Task: estimate the r2SCAN meta-GGA result for CuFe$_2$Ge (space group P4/mmm, No. 123).
Answer: ρ$_{calc}$ 8.36 g/cm3, energy above the lowest-energy combination of other phases 21 meV/atom, E$_{coh}$ 4.31 eV per atom and D(E$_F$) 0.39 per eV per atom

Task: estimate the DFT (PBEsol) result for Ga$_6$FeLa$_2$ (space group Fm$\bar{3}$m, No. 225).
Answer: largest local moment 1.90 Bohr magnetons, saturation magnetization 0.13 T, unsigned degree of spin polarisation at E$_F$ 25 % and ferromagnetic stabilization energy relative to the lowest competing magnetic order 41 meV per magnetic atom

Q: What does r2SCAN meta-GGA give for Ti$_2$HfGe$_3$F$_{18}$ (space group P$\bar{1}$, No. 2)?
A: The net magnetization is 0.00 μB per atom.

Task: estimate the HSE06 hybrid DFT result for Y$_2$CaS$_4$ (space group Cmmm, No. 65).
Answer: calculated E$_g$ 1.25 eV

Task: estimate the r2SCAN meta-GGA result for ScPt$_2$CuO$_6$ (space group Pm, No. 6).
Answer: calculated E$_g$ 0.00 eV

Q: What does r2SCAN meta-GGA give for BiCr$_3$Zr$_2$ (space group P2$_1$/m, No. 11)?
A: The bulk elastic modulus is 89 GPa.

Task: estimate the r2SCAN meta-GGA result for BaHfWO6 (space group P-1).
Answer: formation enthalpy -3.11 eV per atom

Task: estimate the r2SCAN meta-GGA result for ordered In$_{0.5}$GaAl$_{0.5}$O$_3$ (space group C2/c, No. 15).
Answer: volume 11.0 Å³ per atom

Task: estimate the r2SCAN meta-GGA result for TlGeSe3 (space group Cc).
Answer: volume 30.9 Å³ per atom

Q: What does r2SCAN meta-GGA give for AlCaO$_2$ (space group P1, No. 1)?
A: The volume is 12.7 Å³ per atom.

Task: estimate the r2SCAN meta-GGA result for Mn4NiSi5 (space group P212121).
Answer: largest local moment 2.22 Bohr magnetons, saturation magnetization 0.00 T, unsigned degree of spin polarisation at E$_F$ 0.00 % and ferromagnetic stabilization energy relative to the lowest competing magnetic order -12 meV per magnetic atom

Task: estimate the r2SCAN meta-GGA result for Ta$_3$ScN$_6$ (space group F$\bar{4}$3m, No. 216).
Answer: volume 11.9 Å³ per atom

Q: What does r2SCAN meta-GGA give for Mg5Si (space group P4/nmm)?
A: The ρ$_{calc}$ is 1.88 g/cm3, the energy above the lowest-energy combination of other phases is 19 meV/atom, the E$_{coh}$ is 2.29 eV per atom and the D(E$_F$) is 0.24 per eV per atom.

Task: estimate the r2SCAN meta-GGA result for TmNa$_3$Sb$_2$ (space group Ia$\bar{3}$, No. 206).
Answer: volume 31.5 Å³ per atom

Task: estimate the r2SCAN meta-GGA result for RuCu$_2$O$_4$ (space group P2/m, No. 10).
Answer: net magnetization 0.00 μB per atom

Q: What does AFQMC on cohesion (against r²SCAN) give for MgZr(BO$_3$)$_2$ (space group P312, No. 149)?
A: The AFQMC correction to the cohesive energy is -0.01 eV per atom.

Q: What does r2SCAN meta-GGA give for V$_2$Ta$_4$Sr$_7$O$_{21}$ (space group R32, No. 155)?
A: The elastic shear modulus is 78 GPa and the elastic modulus (E) is 199 GPa.

Q: What does r2SCAN meta-GGA give for AlRu$_{34}$O$_2$ (space group R$\bar{3}$m, No. 166)?
A: The calculated E$_g$ is 0.00 eV.

Task: estimate the HSE06 hybrid DFT result for α-copper(II) pyrovanadate.
Answer: calculated lowest direct bandgap 3.51 eV

Q: What does r2SCAN meta-GGA give for MoMn$_2$F$_7$ (space group C2, No. 5)?
A: The ρ$_{calc}$ is 4.23 g/cm3, the energy above the lowest-energy combination of other phases is 30 meV/atom and the E$_{coh}$ is 4.57 eV per atom.

Task: estimate the r2SCAN meta-GGA result for ThFeMnCaO$_6$ (space group P2$_1$, No. 4).
Answer: largest local moment 3.78 Bohr magnetons, saturation magnetization 0.00 T and ferromagnetic stabilization energy relative to the lowest competing magnetic order -112.2 meV per magnetic atom

Task: estimate the r2SCAN meta-GGA result for GeSeS$_2$ (space group R$\bar{3}$, No. 148).
Answer: ρ$_{calc}$ 3.05 g/cm3, energy above the lowest-energy combination of other phases 63 meV/atom and E$_{coh}$ 3.30 eV per atom

Task: estimate the r2SCAN meta-GGA result for ZnGaPS (space group R3m).
Answer: volume 20.0 Å³ per atom

When V2O5 (Pmmn) is measured, the band gap is 2.06 eV (powder, diffuse reflectance).
Q: What does HSE06 hybrid DFT give for gamma′-vanadium(V) oxide?
A: The calculated E$_g$ is 3.04 eV.

Task: estimate the r2SCAN meta-GGA result for Lu$_4$O$_5$ (space group Cc, No. 9).
Answer: calculated lowest direct bandgap 0.82 eV

Q: What does r2SCAN meta-GGA give for AlZnNbSi (space group Imm2, No. 44)?
A: The formation enthalpy is -0.31 eV per atom.

Q: What does r2SCAN meta-GGA give for In$_3$Ti$_4$B$_2$ (space group P$\bar{6}$m2, No. 187)?
A: The formation enthalpy is -0.49 eV per atom.

Q: What does r²SCAN+rVV10 give for ScTaO3S (space group Cm)?
A: The ρ$_{calc}$ is 6.33 g/cm3, the energy above the lowest-energy combination of other phases is 76 meV/atom and the E$_{coh}$ is 6.99 eV per atom.

Q: What does r2SCAN meta-GGA give for Sc$_2$MgO$_4$ (space group Pbam, No. 55)?
A: The formation enthalpy is -3.48 eV per atom.

Task: estimate the r2SCAN meta-GGA result for Rh$_4$Fe$_3$ (space group R$\bar{3}$, No. 148).
Answer: formation enthalpy -0.17 eV per atom

Q: What does r2SCAN meta-GGA give for the (11-23) surface of Al3O3N (space group R-3m) (remark: may be polar)?
A: The E$_{surf}$ is 2.49 J m⁻².

Q: What does r2SCAN meta-GGA give for sodium tetratungstate (space group P$\bar{1}$, No. 2)?
A: The formation enthalpy is -2.27 eV per atom.